Simulation summary

r2SCAN predicts that monoclinic Sc₂InN₃ [No. 12] has a volume per atom of 11.8 A^3/atom.
r2SCAN predicts that cubic LaGaF₆ [No. 225] has a volume per atom of 18.8 A^3/atom.
PBEsol gives Nb6InBi [Pm-3] a volume per atom of 18.5 A^3/atom.
optB86b-vdW predicts that In3Al2P3As2 [Imm2] has a volume per atom of 24.8 A^3/atom.
SCAN+rVV10 gives Heusler Co2MnSb [Fm-3m] (at 6 GPa) a volume per atom of 12.8 A^3/atom.
rVV10 predicts that monoclinic TlNbOBr₄ [No. 5] (at p = 1 GPa) has a volume per atom of 26.4 A^3/atom.
LDA gives rhombohedral Ca₃Al₂Se₆ [No. 146] a volume per atom of 26.3 A^3/atom.
LDA gives spinel CdIn2O4 [Fd-3m] a volume per atom of 13.7 A^3/atom. Experimentally, it has a volume of 13.75 Å³/atom (diffraction).
SevenNet-0 (machine-learned potential) gives orthorhombic TiTa₂C₂ [No. 71] a volume per atom of 12.7 A^3/atom.
PET-MAD-S 1.6+D3(BJ) (machine-learned potential) gives orthorhombic Be₂PN₃ [No. 36] a volume per atom of 7.7 A^3/atom.
LAK gives Y2Ge [R-3m] a volume per atom of 31.3 A^3/atom.
r2SCAN predicts that rhombohedral CdTlP₃O₆ [No. 146] has a volume per atom of 17.1 A^3/atom.
PBEsol predicts that rhombohedral KNaLiSb [No. 160] has a volume per atom of 32.1 A^3/atom.
PBEsol gives CuAu-ordered InGaP₂ [No. 115] a volume per atom of 22.6 A^3/atom.
PET-MAD-S 1.6 (machine-learned potential) gives orthorhombic In₂AsSb [No. 31] a volume per atom of 31.5 A^3/atom.
MACE-MPA-0+D3(BJ) (machine-learned potential) gives monoclinic In₂Ga₄Te₃SSe₂ [No. 8] a volume per atom of 28.4 A^3/atom.